Al2GaN3 [Cm], -1.5% biaxial strain in the (010) plane
functional: LDA
calculated band gap: 3.5 eV
observed: Al2GaN3 (alloy, P63mc): band gap 4.87 eV (film, optical transmittance and reflectance)